crystal; symmetry; case; theory; remark; me* [m₀]; experiment
trigonal C2 Hf1 Si1; P3m1, trigonal; -; optB88-vdW; -; 0.37; -
2H-ZnS; -; (11-20) plane strained biaxially by -2%; rev-vdW-DF2; -; 0.18; unstrained ZnS (P63mc): electron mass = 0.28 m_e (experimental value quoted from Madelung's 1992 compilation)
zinc-blende CdS; F-43m; at 6 GPa; GGA-PBE; -; 0.13; CdS (phase not stated) at ambient pressure: electron mass = 0.2 m_e (isotropic)
rhombohedral aluminum hydride (AlH3); R-3c, rhombohedral; -; GGA-PBEsol; -; 0.32; -
delafossite LaCuO2; R-3m; -; GGA-PBE; -; 0.80; -
hexagonal ordered Ge0.5Si0.5C; P-6m2, hexagonal; under uniaxial strain of -2% in the [1-100] direction; PBE+D3; -; 0.51; -
scheelite SrWO4; I41/a; -; GGA-PBEsol; -; 2.92; -
normal spinel Mg2TiO4; Fd-3m; -; GGA-PBEsol; doubtful; 2.64; -
antifluorite Li2Te; -; -; GGA-PBE; -; 0.36; -
wurtzite GeC; -; at 4.5 gigapascals; TPSS; -; 0.33; -
trigonal yttrium gallium nitride (YGaN2); P3m1, trigonal; -; GGA-PBE; -; 0.15; -
tetragonal Al1 As1 B2 P2; I-4m2, tetragonal; -; GGA-PBEsol; doubtful; 0.38; -
BAlN2; Pmc21; -; GGA-PBE; -; 0.68; -
K2Mg2SbP; Imma; -; GGA-PBEsol; -; 0.17; -
monoclinic ordered Sr0.5Ca0.5Mg2Sb2; C2/m, monoclinic; -; AM05; doubtful; 0.27; -
tetragonal thallium cadmium chloride (Tl2CdCl4); I4/mmm, tetragonal; -; GGA-PBEsol; -; 0.36; -
cubic ordered CuI0.25Cl0.75; P-43m, cubic; -; GGA-PBE; -; 0.20; -
LiI; Fm-3m; -; DFT-LDA; -; 0.58; -
cubic scandium nickel antimonide (ScNiSb); F-43m, cubic; keeping the LuNiSb lattice; GGA-PBEsol; doubtful: the gap is so narrow that the bands may be inverted; 0.84; -
antiperovskite Ca3NSb; -; -; GGA-PBEsol; -; 0.14; -
cubic SrF2; Fm-3m; +1.5% biaxial strain in the (110) plane; GGA-PBEsol; -; 0.51; -
trigonal ordered In0.5Al0.5P; P3m1, trigonal; keeping the GaAlP2 lattice; GGA-PBEsol; -; 0.33; -
perovskite KMgF3; -; at 6 gigapascals; r2SCAN meta-GGA; -; 0.51; -
Ba2AlTaO6; Fm-3m; -; DFT-LDA; -; 0.77; -